Simulation summary

[GAM] CsHPtF6 (C2), neutral interstitial F, 36-atom cell: calculated widest gap near the Fermi level = 2.265 eV, calculated gap between filled and empty levels = 0.000 eV
[r2SCANh] ordered In0.125Al0.875N (Pm), neutral N vacancy (site 3 of 8), 32-atom cell (remark: doubtful: the moment doesn't fit the electron count, so bands are partly filled on this k-mesh): calculated widest gap near the Fermi level = 2.528 eV, calculated gap between filled and empty levels = 0.000 eV, net spin moment of the cell = 0.750 μB, largest spin moment on one atom = 0.043 μB
[DD-r2SCANH] cadmium mercury zinc sulfide (Cd2HgZnS4) (P1): calculated widest gap near the Fermi level = 1.995 eV, calculated gap between filled and empty levels = 1.995 eV
[LDA] Li2TiTeO6 (R3): calculated widest gap near the Fermi level = 2.419 eV, calculated gap between filled and empty levels = 2.419 eV [measured: Li2TiTeO6 (Pnn2): band gap = 3.67 eV]
[HSE06] double perovskite Ca2FeSbO6 (remark: not the ground state): calculated widest gap near the Fermi level = 3.256 eV, calculated gap between filled and empty levels = 3.256 eV, largest spin moment on one atom = 4.194 μB
[vdW-DF3-opt2] Al2B4PAs5 (Cm): calculated widest gap near the Fermi level = 0.513 eV, calculated gap between filled and empty levels = 0.513 eV
[HSE12] wolframite InNbO4, Cd substituting for In, 1 in 4: calculated widest gap near the Fermi level = 4.495 eV, calculated gap between filled and empty levels = 0.000 eV, net spin moment of the cell = 1 μB, largest spin moment on one atom = 0.221 μB
[HSE06+D3(BJ)] titanium sulfide (TiS3) (P21/m), Lu substituting for Ti, 1 in 8: calculated widest gap near the Fermi level = 1.086 eV, calculated gap between filled and empty levels = 0.000 eV [measured: undoped TiS3 (P21/m): optical gap = 1.0 eV (rounded literature value)]
[AM05] orthorhombic LaInO3 (Pnma): calculated widest gap near the Fermi level = 2.905 eV, calculated gap between filled and empty levels = 2.905 eV
[DD-RSH-CAM] potassium niobium arsenide (K7NbAs4) (Pmn21), neutral K vacancy (11-fold site), 24-atom cell (remark: doubtful: the k-mesh, or the interpolation on it, may be too coarse): calculated widest gap near the Fermi level = 1.377 eV [measured: undoped K7NbAs4 (Pmn21): band gap = 1.8 eV]
[HSE06] Pb7SnS6Se2 (P2/m), neutral Se vacancy, 32-atom cell: calculated widest gap near the Fermi level = 0.303 eV, calculated gap between filled and empty levels = 0.303 eV
[DSH] potassium cadmium bromide (K4CdBr6) (R-3c): calculated widest gap near the Fermi level = 6.353 eV, calculated gap between filled and empty levels = 6.353 eV
[PBEsol] Rb2Sb2SSe3 (P1), K substituting for Rb (next to 1 S and 5 Se), 1 in 8: calculated widest gap near the Fermi level = 1.343 eV, calculated gap between filled and empty levels = 1.343 eV
[HSE06] thortveitite-type In2Ge2O7 (C2/m), Te substituting for Ge, 1 in 6: calculated widest gap near the Fermi level = 2.595 eV, calculated gap between filled and empty levels = 2.595 eV [measured: undoped In2Ge2O7 (C2/m): band gap = 4.43 eV]
[PBEsol] Rb3LuP2O8 (P-3m1), neutral Rb vacancy (7-fold site), 42-atom cell: calculated widest gap near the Fermi level = 4.870 eV, calculated gap between filled and empty levels = 0.000 eV
[M06-2X] lanthanum indium bismuth selenide (LaIn2BiSe4) (P2/m): calculated widest gap near the Fermi level = 2.386 eV, calculated gap between filled and empty levels = 2.386 eV
[HSE06] FePO4 (C2): calculated widest gap near the Fermi level = 4.322 eV, calculated gap between filled and empty levels = 4.322 eV, largest spin moment on one atom = 4.197 μB [measured: FePO4 (Pnma): ordered moment = 4.15 μB (for Fe, at 2 K, by neutron diffraction, on a powder)]
[r2SCAN] rock-salt GaN (Fm-3m), Co substituting for Ga, 12.5% Co: calculated widest gap near the Fermi level = 0.479 eV, calculated gap between filled and empty levels = 0.479 eV [measured: undoped GaN (adamantine): band gap = 3.4 eV (300 K)]
[sX-LDA] spinel Si3N4, Nb substituting for Si (6-fold site), 4.17% Nb (remark: doubtful): calculated widest gap near the Fermi level = 1.996 eV [measured: undoped Si3N4 (cubic spinel, Fd-3m): band gap = 4.8 eV (powder, soft X-ray absorption and emission spectroscopy)]
[HSE06] ordered AlP0.6As0.4 (Cm), S substituting for P (site 2 of 3), 1 in 15: calculated widest gap near the Fermi level = 2.078 eV, calculated gap between filled and empty levels = 0.000 eV
[HSE06] K2NaFeF6 (Fm-3m), neutral Na vacancy, 40-atom cell (remark: doubtful: the run may have ended in a false, metastable or unconverged electronic or spin state): calculated widest gap near the Fermi level = 3.038 eV, calculated gap between filled and empty levels = 3.038 eV, net spin moment of the cell = 5 μB, largest spin moment on one atom = 1.197 μB
[HSE06] Cs2SrMnBr6 (P-3m1), neutral Mn interstitial, 30-atom cell: calculated widest gap near the Fermi level = 2.107 eV, calculated gap between filled and empty levels = 0.928 eV, net spin moment of the cell = 18 μB, largest spin moment on one atom = 4.656 μB
[optB88-vdW] CN (Pnnm): calculated widest gap near the Fermi level = 3.967 eV, calculated gap between filled and empty levels = 3.967 eV
[DD-RSH-CAM] francium rubidium bismuth fluoride (Fr2RbBiF6) (Fm-3m), neutral Rb-on-Fr antisite defect, 40-atom cell: calculated widest gap near the Fermi level = 8.599 eV, calculated gap between filled and empty levels = 8.599 eV
[HISS] ordered Mg0.125Zn0.875O (R3m), Ni substituting for Zn (site 4 of 7), 1 in 21: calculated widest gap near the Fermi level = 2.944 eV, calculated gap between filled and empty levels = 2.944 eV, net spin moment of the cell = 2 μB, largest spin moment on one atom = 1.741 μB
[TM] B4P2AsSb (Pmm2), neutral B vacancy (next to 2 As and 2 P), 32-atom cell (remark: doubtful: the moment doesn't fit the electron count, so bands are partly filled on this k-mesh): calculated widest gap near the Fermi level = 0.250 eV, calculated gap between filled and empty levels = 0.000 eV
[HSE06] Rb4Zn2PbSn (Amm2): calculated widest gap near the Fermi level = 0.863 eV, calculated gap between filled and empty levels = 0.863 eV
[HSE06] InGa2AlO6 (R-3), neutral O interstitial, 40-atom cell (remark: doubtful: the cells may differ in a second way, such as a distortion that only some of them made, so their differences needn't come from the stated change): calculated widest gap near the Fermi level = 4.093 eV, calculated gap between filled and empty levels = 4.093 eV
[HISS] Mg3BN3 (P4/mmm), neutral Mg vacancy (5-fold site), 56-atom cell: calculated widest gap near the Fermi level = 1.778 eV, calculated gap between filled and empty levels = 0.000 eV, net spin moment of the cell = 2 μB, largest spin moment on one atom = 0.404 μB
[HSE06] Ca3Fe3Si2SbO14 (P321) (remark: not the ground state): calculated widest gap near the Fermi level = 3.649 eV, calculated gap between filled and empty levels = 3.649 eV, largest spin moment on one atom = 4.185 μB
[HSE06] ZrV2O7 (Pa-3), Lu substituting for Zr, 1 in 4: calculated widest gap near the Fermi level = 3.834 eV, calculated gap between filled and empty levels = 0.000 eV, net spin moment of the cell = 1 μB, largest spin moment on one atom = 0.073 μB [measured: undoped ZrV2O7 (Pa-3): optical gap = 2.05 eV (ceramic, 298 K, UV-vis absorption)]
[HSE06] SrHOCl (P63mc): calculated widest gap near the Fermi level = 6.588 eV, calculated gap between filled and empty levels = 6.588 eV